First-principles data

With PBEsol+DMFT, we obtain for YRuO3 (Pnma) a long-time d-shell moment in the paramagnet (maximum over sites) of 0.782 Bohr magnetons, a highest instantaneous on-site magnetic moment of the d electrons of 1.413 Bohr magnetons and a quasiparticle mass enhancement of 3.037. Calculations on Ti7Ge (No. 200) with DFT (r2SCAN) yield a Poisson's ratio (Hill) of 0.381, a longitudinal wave velocity of the polycrystalline aggregate of 5.565 km s⁻¹, a transverse acoustic velocity vT in polycrystalline form of 2.438 km s⁻¹ and a θD^el of 320.7 K. Calculations on Cu3Cr (No. 225) with rSCAN (remark: not the ground state) yield an average DOS within approximately ±0.2 eV of the Fermi level of 0.387 states/eV per atom, a ⟨vF⟩ of 6.876 10⁵ m/s, a spin polarisation near the Fermi level of -10.77 % and a highest spin moment of any atom of 3.287 Bohr magnetons. With SevenNet-0 (machine-learned potential), we obtain for Au2RuY3 (No. 123) a K0 of 100 GPa. Calculations on Al2La2Sr (No. 65) with rVV10 (remark: doubtful: it includes the strain energy of another functional's geometry) yield a formation enthalpy of -0.2 eV per atom. Calculations on TaHfF6 (No. 225) with DFT (r2SCAN) (remark: doubtful: a missing or small moment may come from starting with too little spin, or none) yield an average DOS within approximately ±0.2 eV of the Fermi level of 1.102 states/eV per atom. Calculations on Ni3CoRhNb (No. 160) with PET-OMat-S (machine-learned potential) (remark: not the ground state) yield a transverse acoustic velocity vT in polycrystalline form of 3.252 km s⁻¹ and a θD^el of 467.5 K. With DFT (r2SCAN), we obtain for L10 CuAu a D_calc of 14.88 g/cm³, a mean distance to the closest neighbouring atom of 2.709 Å and a d_min(Cu–first shell) of 2.709 Å. When CuAu (tetra-auricupride, P4/mmm) is measured, the density is 15.03 g/cm³. With rev-vdW-DF2, we obtain for Lu3C (Immm) a formation enthalpy of -0.2 eV per atom. With DFT (PBEsol), we obtain for In3Ti3AlAs7 (R3m) a D_calc of 5.166 g/cm³, a mean distance to the closest neighbouring atom of 2.535 Å, an a of 4.223 Å, a lattice constant c of 64.90 Å and an average nearest-neighbor distance at the 4-coordinate Ti site of 2.511 Å. Calculations on PbSrF6 (No. 166) with DFT (PBEsol) (remark: doubtful) yield a directionally averaged hole effective mass (harmonic mean) of 2.814 m_0. With mTASK, we obtain for InGaBr6 (C2) a calculated min. direct gap of 3.999 eV. With PBEsol+DMFT, we obtain for RhCu2Al3 (Cmmm) a long-time d-shell moment in the paramagnet (maximum over sites) of 0.039 Bohr magnetons, a highest instantaneous on-site magnetic moment of the d electrons of 1.077 Bohr magnetons and a quasiparticle mass enhancement of 1.027. Calculations on Zn3Hg2Se4Te (No. 160) (external pressure of 6 GPa) with Stillinger-Weber (force field) (remark: without LO-TO splitting) yield a highest phonon wavenumber at q = 0 (without LO–TO splitting) of 342 cm-1. Calculations on ZnCuPt2 (No. 139) with HSE12s yield an average DOS within approximately ±0.2 eV of the Fermi level of 0.243 states/eV per atom and a ⟨vF⟩ of 11.51 10⁵ m/s. Calculations on Ga2Zn2Y (No. 139) with DFT (r2SCAN) (remark: without LO-TO splitting) yield a highest phonon wavenumber at q = 0 (without LO–TO splitting) of 257 cm-1. With DFT (PBEsol), we obtain for Cd4Mg2S3Se3 (No. 156) ((0001) in-plane biaxial strain of +2%) (remark: doubtful) a mean electronic dielectric constant ε∞ of 6.024 and a directionally averaged long-wavelength refractive index of 2.454. With PBEsol+DMFT, we obtain for Cr2MgO5 (No. 63) (at the lattice parameters of MgV2O5) a long-time d-shell moment in the paramagnet (maximum over sites) of 1.887 Bohr magnetons and a highest instantaneous on-site magnetic moment of the d electrons of 2.322 Bohr magnetons. Calculations on Mn2SrBa2O8 (No. 166) with hybrid DFT (HSE06) yield a D_calc of 5.071 g/cm³, a mean distance to the closest neighbouring atom of 1.877 Å, an a of 5.686 Å, a lattice constant c of 21.06 Å, an average nearest-neighbor distance around Ba (CN = 6) of 2.816 Å and an average nearest-neighbor distance around Sr (CN = 6) of 2.654 Å. Calculations on Ni3B (No. 167) (at the lattice parameters of Ni3C) with DFT (r2SCAN) (remark: without LO-TO splitting) yield a highest phonon wavenumber at q = 0 (without LO–TO splitting) of 703 cm-1. With DFT (PBEsol), we obtain for ZrHf2CN2 (No. 156) (+3% axial strain in the [11-20] direction) a calculated band gap of 0.0 eV. With hybrid DFT (HSE06), we obtain for CdMg3TeS3 (No. 160) a calculated band gap of 2.5 eV. Calculations on CoFeSi2 (No. 123) with mBEEF yield an average volume per atom of 10 Å³/atom. Calculations on InSiTe3 (No. 162) (-2.4% axial strain in the [1-100] direction) with HSE06+D3 yield an average volume per atom of 31 Å³/atom. Calculations on CdMn2ZrO6 (R3) with DFT (PBEsol) yield a K0 of 160 GPa. With r²SCAN+rVV10, we obtain for awaruite (FeNi3) an average volume per atom of 11 Å³/atom. In the lab, it shows a volume of 11.14 Å³/atom (diffraction). With DFT (PBEsol), we obtain for CdBeSe2 (No. 122) a static dielectric constant κ of 10. With DFT (PBEsol), we obtain for Rb3AuCl2 (Immm) a K0 of 14 GPa. With MVS, we obtain for HfAl2MgO6 (No. 146) (remark: doubtful) a directionally averaged hole effective mass (harmonic mean) of 1.660 m_0. Calculations on In2NP (No. 31) with DFT (PBEsol) yield a formation enthalpy of 0.0 eV per atom. Calculations on PdZrSi (No. 187) with vdW-DF3-opt1 yield an average volume per atom of 16 Å³/atom. Calculations on WRu (P42/mmc) with r²SCAN+SOC yield a calculated band gap of 0.0 eV. In the lab, WRu (phase not stated) shows a band gap of 0 eV (a metal, no gap).